cubic perovskite SnSrO3
functional: PBE
VRH shear modulus G: 87.42 GPa
VRH-averaged elastic modulus E: 217.5 GPa
elastic stiffness constant C11: 277.0 GPa
elastic stiffness constant C12: 73.72 GPa
elastic stiffness constant C44: 79.03 GPa

Mg5CdTe6 [No. 5]
functional: MACE-MPA-0 (machine-learned potential)
VRH shear modulus G: 21.78 GPa
VRH-averaged elastic modulus E: 55.83 GPa
Poisson's ratio (Voigt–Reuss–Hill average): 0.281
speed of sound (longitudinal, polycrystalline): 3.784 km/s
polycrystalline shear wave velocity: 2.087 km/s
elastic Debye temperature θD: 228.9 K

Zn6S3Se2Te [P3m1]
functional: PET-MAD-S 1.6 (machine-learned potential)
VRH shear modulus G: 29.98 GPa
VRH-averaged elastic modulus E: 77.85 GPa
elastic stiffness constant C11: 105.4 GPa
elastic stiffness constant C12: 46.30 GPa
elastic stiffness constant C13: 37.37 GPa
elastic stiffness constant C33: 126.3 GPa

Mg2Pb2Li2O5 [No. 164]
functional: MACE-MPA-0 (machine-learned potential)
VRH shear modulus G: 44.31 GPa
VRH-averaged elastic modulus E: 116.0 GPa
elastic stiffness constant C11: 147.7 GPa
elastic stiffness constant C12: 78.91 GPa
elastic stiffness constant C13: 64.84 GPa
elastic stiffness constant C33: 201.1 GPa

Ba4TeSe3 [Pm-3m]
functional: MACE-MPA-0 (machine-learned potential)
VRH shear modulus G: 21.28 GPa
VRH-averaged elastic modulus E: 53.18 GPa
elastic stiffness constant C11: 78.68 GPa
elastic stiffness constant C12: 13.75 GPa
elastic stiffness constant C44: 15.93 GPa
Poisson's ratio (Voigt–Reuss–Hill average): 0.250

AgCo3Nb2 [No. 166]
functional: MACE-MPA-0 (machine-learned potential)
VRH shear modulus G: 53.99 GPa
VRH-averaged elastic modulus E: 147.4 GPa
elastic stiffness constant C11: 321.0 GPa
elastic stiffness constant C12: 182.2 GPa
elastic stiffness constant C13: 140.7 GPa
elastic stiffness constant C33: 179.3 GPa

zinc-blende SnC
functional: PBE
VRH shear modulus G: 85.59 GPa
VRH-averaged elastic modulus E: 208.7 GPa
elastic stiffness constant C11: 198.2 GPa
elastic stiffness constant C12: 86.56 GPa
elastic stiffness constant C44: 114.0 GPa

bcc V
functional: MACE-MPA-0 (machine-learned potential)
VRH shear modulus G: 20.28 GPa
VRH-averaged elastic modulus E: 58.68 GPa
elastic stiffness constant C11: 270.5 GPa
elastic stiffness constant C12: 142.4 GPa
elastic stiffness constant C44: 6.93 GPa
Poisson's ratio (Voigt–Reuss–Hill average): 0.447
observed: shear modulus = 48 GPa (bcc), Young's modulus = 124 GPa, C11 = 228 GPa (single crystal), C12 = 119 GPa (single crystal, 300 K), C44 = 42.6 GPa (bcc, 298 K), Poisson's ratio = 0.363 (bcc)

In3GaN4 [P3m1]
functional: PBEsol
VRH shear modulus G: 59.61 GPa
VRH-averaged elastic modulus E: 157.1 GPa
elastic stiffness constant C11: 224.2 GPa
elastic stiffness constant C12: 105.9 GPa
elastic stiffness constant C13: 92.24 GPa
elastic stiffness constant C33: 263.9 GPa

WHf3CN3 [No. 99]
functional: PET-OMAD-S (machine-learned potential)
VRH shear modulus G: 137.2 GPa
VRH-averaged elastic modulus E: 351.9 GPa
elastic stiffness constant C11: 449.8 GPa
elastic stiffness constant C12: 243.1 GPa
elastic stiffness constant C13: 112.2 GPa
elastic stiffness constant C33: 587.0 GPa

Sc2Al2Sn [P4/mbm]
functional: PET-OMat-S (machine-learned potential)
VRH shear modulus G: 24.93 GPa
VRH-averaged elastic modulus E: 66.96 GPa
elastic stiffness constant C11: 97.57 GPa
elastic stiffness constant C12: 91.78 GPa
elastic stiffness constant C13: 35.02 GPa
elastic stiffness constant C33: 124.3 GPa

PtPdCoMn [No. 25]
functional: MACE-MPA-0 (machine-learned potential)
remark: not the ground state
VRH shear modulus G: 78.29 GPa
VRH-averaged elastic modulus E: 204.9 GPa
Poisson's ratio (Voigt–Reuss–Hill average): 0.308
speed of sound (longitudinal, polycrystalline): 4.822 km/s
polycrystalline shear wave velocity: 2.538 km/s
elastic Debye temperature θD: 349.0 K

Cd3S2Se [No. 44]
functional: PET-OMat-S (machine-learned potential)
VRH shear modulus G: 16.63 GPa
VRH-averaged elastic modulus E: 44.91 GPa
Poisson's ratio (Voigt–Reuss–Hill average): 0.350
speed of sound (longitudinal, polycrystalline): 3.852 km/s
polycrystalline shear wave velocity: 1.849 km/s
elastic Debye temperature θD: 205.5 K

ScGaCl6 [No. 146]
functional: PET-OMat-S+D3(BJ) (machine-learned potential)
VRH shear modulus G: 8.74 GPa
VRH-averaged elastic modulus E: 22.39 GPa
elastic stiffness constant C11: 46.81 GPa
elastic stiffness constant C12: 18.80 GPa
elastic stiffness constant C13: 4.07 GPa
elastic stiffness constant C33: 22.05 GPa

Ge5C3 [No. 215]
functional: SCAN
remark: doubtful
VRH shear modulus G: 94.32 GPa
VRH-averaged elastic modulus E: 230.2 GPa
elastic stiffness constant C11: 236.3 GPa
elastic stiffness constant C12: 87.54 GPa
elastic stiffness constant C44: 110.5 GPa
Poisson's ratio (Voigt–Reuss–Hill average): 0.220

ScSrLi3Te4 [No. 215]
functional: SevenNet-0+D3(BJ) (machine-learned potential)
VRH shear modulus G: 6.46 GPa
VRH-averaged elastic modulus E: 18.02 GPa
elastic stiffness constant C11: 41.65 GPa
elastic stiffness constant C12: 21.69 GPa
elastic stiffness constant C44: 4.80 GPa
Poisson's ratio (Voigt–Reuss–Hill average): 0.394

CdHg5S6 [Pm]
functional: Stillinger-Weber (force field)
VRH shear modulus G: 26.73 GPa
VRH-averaged elastic modulus E: 70.80 GPa
Poisson's ratio (Voigt–Reuss–Hill average): 0.325
speed of sound (longitudinal, polycrystalline): 3.776 km/s
polycrystalline shear wave velocity: 1.925 km/s
elastic Debye temperature θD: 219.3 K

galena (PbS) [Fm-3m]
functional: PBEsol
VRH shear modulus G: 33.13 GPa
VRH-averaged elastic modulus E: 83.99 GPa
elastic stiffness constant C11: 148.8 GPa
elastic stiffness constant C12: 15.91 GPa
elastic stiffness constant C44: 19.96 GPa
observed: shear modulus = 31.9 GPa (galena, 298 K, isotropic average), Young's modulus = 70.2 GPa (300 K, from measured sound speeds, ultrasonic pulse-echo), C11 = 127 GPa (rock salt, 300 K), C12 = 29.8 GPa (galena, single crystal, 298 K), C44 = 23 GPa (300 K)

Ag2Li [No. 164]
functional: PET-OMat-S (machine-learned potential)
VRH shear modulus G: 18.76 GPa
VRH-averaged elastic modulus E: 50.69 GPa
elastic stiffness constant C11: 98.00 GPa
elastic stiffness constant C12: 49.11 GPa
elastic stiffness constant C13: 32.18 GPa
elastic stiffness constant C33: 90.05 GPa

Al2Pt [No. 123]
functional: MACE-MPA-0 (machine-learned potential)
VRH shear modulus G: 41.00 GPa
VRH-averaged elastic modulus E: 111.4 GPa
elastic stiffness constant C11: 232.9 GPa
elastic stiffness constant C12: 46.09 GPa
elastic stiffness constant C13: 99.13 GPa
elastic stiffness constant C33: 228.5 GPa

AlYN2 [No. 123]
functional: r2SCAN
VRH shear modulus G: 143.1 GPa
VRH-averaged elastic modulus E: 342.7 GPa
elastic stiffness constant C11: 384.6 GPa
elastic stiffness constant C12: 67.89 GPa
elastic stiffness constant C13: 107.7 GPa

L12 CoNi3 [Pm-3m]
functional: MEAM (force field)
VRH shear modulus G: 94.85 GPa
VRH-averaged elastic modulus E: 245.0 GPa
elastic stiffness constant C11: 273.8 GPa
elastic stiffness constant C12: 157.3 GPa
elastic stiffness constant C44: 131.5 GPa
Poisson's ratio (Voigt–Reuss–Hill average): 0.292

TiVN2 [Pmm2]
functional: SevenNet-l3i5 (machine-learned potential)
VRH shear modulus G: 138.0 GPa
VRH-averaged elastic modulus E: 356.2 GPa
Poisson's ratio (Voigt–Reuss–Hill average): 0.290
speed of sound (longitudinal, polycrystalline): 9.052 km/s
polycrystalline shear wave velocity: 4.919 km/s
elastic Debye temperature θD: 778.8 K

NiPdSi4 [No. 166]
functional: PET-OMat-S (machine-learned potential)
remark: doubtful: it relaxed to a cell whose proportions differ from the given one's by over 8%
VRH shear modulus G: 31.96 GPa
VRH-averaged elastic modulus E: 88.73 GPa
elastic stiffness constant C11: 184.4 GPa
elastic stiffness constant C12: 113.4 GPa
elastic stiffness constant C13: 104.2 GPa
elastic stiffness constant C33: 177.8 GPa

HfY2GeO7 [No. 8]
functional: SevenNet-0 (machine-learned potential)
VRH shear modulus G: 37.18 GPa
VRH-averaged elastic modulus E: 99.98 GPa
Poisson's ratio (Voigt–Reuss–Hill average): 0.345
speed of sound (longitudinal, polycrystalline): 5.456 km/s
polycrystalline shear wave velocity: 2.656 km/s
elastic Debye temperature θD: 356.4 K

Ru2LaLiO6 [No. 44]
functional: MACE-MPA-0 (machine-learned potential)
VRH shear modulus G: 43.80 GPa
VRH-averaged elastic modulus E: 119.9 GPa
Poisson's ratio (Voigt–Reuss–Hill average): 0.368
speed of sound (longitudinal, polycrystalline): 5.762 km/s
polycrystalline shear wave velocity: 2.632 km/s
elastic Debye temperature θD: 389.5 K

Ga2TeSe [Cm]
functional: PET-OMat-S+D3(BJ) (machine-learned potential)
VRH shear modulus G: 16.93 GPa
VRH-averaged elastic modulus E: 42.00 GPa

Co3RuSi8 [No. 65]
functional: GFN1-xTB (tight binding)
VRH shear modulus G: 29.76 GPa
VRH-averaged elastic modulus E: 84.08 GPa

PbLi2 [No. 227]
functional: PET-OMat-S (machine-learned potential)
VRH shear modulus G: 9.45 GPa
VRH-averaged elastic modulus E: 25.25 GPa
elastic stiffness constant C11: 36.73 GPa
elastic stiffness constant C12: 20.25 GPa
elastic stiffness constant C44: 10.35 GPa

Y4PSe3 [No. 221]
functional: SevenNet-l3i5 (machine-learned potential)
VRH shear modulus G: 32.33 GPa
VRH-averaged elastic modulus E: 86.00 GPa
elastic stiffness constant C11: 190.6 GPa
elastic stiffness constant C12: 31.18 GPa
elastic stiffness constant C44: 15.82 GPa

ScInO3 [No. 148]
functional: PBEsol
VRH shear modulus G: 72.16 GPa
VRH-averaged elastic modulus E: 190.5 GPa
elastic stiffness constant C11: 299.9 GPa
elastic stiffness constant C12: 156.3 GPa
elastic stiffness constant C13: 117.1 GPa

HgCu3C [No. 221]
functional: MACE-MPA-0 (machine-learned potential)
VRH shear modulus G: 31.89 GPa
VRH-averaged elastic modulus E: 87.73 GPa
elastic stiffness constant C11: 192.1 GPa
elastic stiffness constant C12: 80.24 GPa
elastic stiffness constant C44: 21.49 GPa